{"compound": "HfSe2", "space_group": "P42/nmc, tetragonal", "method": "PBE", "volume [Å³/atom]": 23.9}
{"compound": "WZn3N4", "space_group": "Pmc21, orthorhombic", "method": "HSE06@PBE", "computed band gap [eV]": 1.93, "experiment": "WZn3N4 (Pmn21): band gap 4.0 eV (powder, diffuse reflectance)"}
{"compound": "Ni2PI", "space_group": "P-6m2, hexagonal", "method": "vdW-DF-cx", "density of states within about 0.2 eV of the Fermi level [states/eV per atom]": 0.815, "mean Fermi velocity [10⁵ m/s]": 3.417, "shear modulus (Hill average) [GPa]": 15.90, "Young's modulus (Hill average) [GPa]": 45.26, "elastic constant C11 [GPa]": 132.9, "elastic constant C12 [GPa]": 98.54}
{"compound": "NiPtFe6", "space_group": "P4/mmm, tetragonal", "system": "(110) biaxial strain, ε∥ = -2.25%, ε⊥ = 0", "method": "PBEsol", "density of states within about 0.2 eV of the Fermi level [states/eV per atom]": 1.100, "spin polarisation near the Fermi level [%]": -46.09, "largest spin moment on one atom [μB]": 2.602, "energy relative to the unstrained cell [meV/atom]": 18.44, "mean in-plane stress, positive in tension [GPa]": -11.17}